Simulation summary

When MgWMoN4 (P2/m, monoclinic) is calculated with hybrid DFT (HSE06), the computed band gap is 1.81 eV.
We ran vdW-DF-cx on Bi2Te3 (P-3m1) and found that its computed band gap is 0.47 eV. When Bi2Te3 (rhombohedral tetradymite, R-3m) is measured, the band gap is 0.13 eV (earlier experiments).
We ran DFT (r2SCAN) on NaN (Pnma) and found that its computed band gap is 1.30 eV.
When AlSiCN (Pmc21, orthorhombic) is calculated with hybrid DFT (HSE06), the computed band gap is 3.55 eV.
We ran hybrid DFT (HSE06) on C16H20B2N2 (P-1) and found that its computed band gap is 2.53 eV.
When LaSi3O2 (P-3m1, trigonal) is calculated with hybrid DFT (HSE06), the computed band gap is 1.32 eV.
When CdZn3Sb8O16 (C2, monoclinic) is calculated with r2SCAN+rVV10, the computed band gap is 2.77 eV.
When BaGa2Sb2 (Pnma) is calculated with HSE06+D3, the computed band gap is 0.00 eV. When BaGa2Sb2 (orthorhombic, Pnma) is measured, the band gap is 0.35 eV (approximate).
We ran GW (G₀W₀@r2SCAN) on AlC2P (I-42d, tetragonal) (start: r²SCAN) and found that its computed band gap is 2.43 eV.
When pyrochlore yttrium zirconate is calculated with r2SCAN0, the computed band gap is 5.60 eV.
When diphosphorus trisulfide (P2S3) (P21/c, monoclinic) is calculated with hybrid DFT (HSE06), the computed band gap is 3.14 eV.
When magnesium molybdate (MgMoO4) (C2/m, monoclinic) is calculated with DD-r2SCANH with spin-orbit coupling, the computed band gap is 8.18 eV.
When Ba8Al16O31 (P312, trigonal) is calculated with DFT (r2SCAN), the computed band gap is 2.61 eV.
We ran hybrid DFT (HSE06) on Cd4AsI5 (P3m1, trigonal) and found that its computed band gap is 0.29 eV.
We ran DFT (r2SCAN) on ZrNi2BeBC (I4mm) and found that its computed band gap is 0.00 eV.
We ran r2SCAN+rVV10 on Si2As (R-3m, rhombohedral) and found that its computed band gap is 0.40 eV.
We ran hybrid DFT (HSE06) on TlIn3S3 (Pnnm, orthorhombic) and found that its computed band gap is 1.42 eV.
When EuTa2WS6 (Amm2, orthorhombic) is calculated with hybrid DFT (HSE06), the computed band gap is 0.26 eV.
We ran hybrid DFT (HSE06) on K5Se3 (I4/m, tetragonal) and found that its computed band gap is 1.59 eV.
We ran hybrid DFT (HSE06) on nitrosyl hexafluorophosphate ((NO)(PF6)) (Pa-3, cubic) and found that its computed band gap is 4.70 eV.
We ran hybrid DFT (HSE06) on MgSi2P2Cl2 (R3m, rhombohedral) and found that its computed band gap is 1.83 eV.
We ran HSE06+D3 on CaMg2Bi2 (R-3m, rhombohedral) and found that its computed band gap is 0.82 eV.
We ran DFT (r2SCAN) on Co2Al4O9 (P-3c1, trigonal) and found that its computed band gap is 2.36 eV.
When CuGe2P3 (Imm2, orthorhombic) is calculated with hybrid DFT (HSE06), the computed band gap is 0.33 eV. In the lab, CuGe2P3 (phase not stated) shows a band gap of 0.9 eV (298 K).